First-principles data

* In2Ga5PAs6 (R3m, No. 160): r2SCAN meta-GGA lattice constant a 4.071 Å, lattice constant c 70.17 Å, density 5.237 g/cm³, mean distance to the nearest neighbour 2.466 Å
* ordered GeS0.5Te0.5 (R3m, No. 160): DFT (PBEsol) lattice constant a 3.970 Å, lattice constant c 19.70 Å, density 5.650 g/cm³, mean distance to the nearest neighbour 2.705 Å, shortest distance from Te to its first shell of neighbours 2.809 Å, longest distance from Te to its first shell of neighbours 3.047 Å
* PbCdTe2 (Amm2, No. 38): r²SCAN+rVV10 lattice constant a 4.522 Å, lattice constant b 4.352 Å, lattice constant c 13.07 Å, density 7.420 g/cm³, mean distance to the nearest neighbour 2.964 Å
* TiSeS4 (P2/m, No. 10), biaxial ε_∥ = -3.6%, (100) plane: HSE06+D3 lattice constant a 5.931 Å, lattice constant b 3.323 Å, lattice constant c 5.863 Å, density 3.665 g/cm³, mean distance to the nearest neighbour 2.392 Å, shortest distance from Se to its first shell of neighbours 2.414 Å
* MgCd2Zn4Te7 (R3m, No. 160): r2SCAN meta-GGA lattice constant a 4.438 Å, lattice constant c 76.69 Å, density 5.347 g/cm³, mean distance to the nearest neighbour 2.684 Å, shortest distance from Te to its first shell of neighbours 2.644 Å, longest distance from Te to its first shell of neighbours 2.826 Å
* ordered Hf0.25Ti0.75O2 (Cm, No. 8), biaxial ε_∥ = +1%, (100) plane: r2SCAN meta-GGA lattice constant a 10.43 Å, lattice constant b 3.884 Å, lattice constant c 7.733 Å, density 5.130 g/cm³, mean distance to the nearest neighbour 1.946 Å, shortest distance from Hf to its first shell of neighbours 2.004 Å
* Y4CNS2 (P2/m, No. 10): r2SCAN meta-GGA lattice constant a 6.353 Å, lattice constant b 3.672 Å, lattice constant c 6.629 Å, density 5.051 g/cm³, mean distance to the nearest neighbour 2.568 Å, β of the conventional cell 108.7 °
* ordered Si0.5Ge0.375Sn0.125 (Pmm2, No. 25): r2SCAN meta-GGA lattice constant a 4.002 Å, lattice constant b 8.016 Å, lattice constant c 5.656 Å, density 4.109 g/cm³, mean distance to the nearest neighbour 2.425 Å, shortest distance from Sn to its first shell of neighbours 2.546 Å
* Y7Ir2Te2 (Imm2, No. 44): r2SCAN meta-GGA lattice constant a 3.967 Å, lattice constant b 15.74 Å, lattice constant c 9.525 Å, density 7.047 g/cm³, mean distance to the nearest neighbour 2.947 Å, shortest distance from Ir to its first shell of neighbours 2.855 Å
* C11H8BrN3O (P-1, No. 2), under 1 GPa: HSE06+D3 lattice constant a 5.743 Å, lattice constant b 7.175 Å, lattice constant c 13.18 Å, density 1.907 g/cm³, mean distance to the nearest neighbour 1.177 Å, shortest distance from Br to its first shell of neighbours 1.882 Å; vs experiment: C11H8BrN3O (P-1): a = 5.84, b = 7.332, c = 13.336 Å (single crystal, 120 K, single-crystal X-ray diffraction, on the paper's own axes)
* MnPt7 (Cmmm, No. 65), biaxial ε_∥ = +0.75%, (001) plane: DFT (PBEsol) lattice constant a 5.520 Å, lattice constant b 11.16 Å, lattice constant c 3.855 Å, density 19.86 g/cm³, mean distance to the nearest neighbour 2.724 Å, shortest distance from Pt to its first shell of neighbours 2.718 Å
* Li2MgCdBi2 (P-4m2, No. 115): DFT (PBEsol) lattice constant a 4.799 Å, lattice constant c 6.756 Å, density 6.067 g/cm³, mean distance to the nearest neighbour 2.929 Å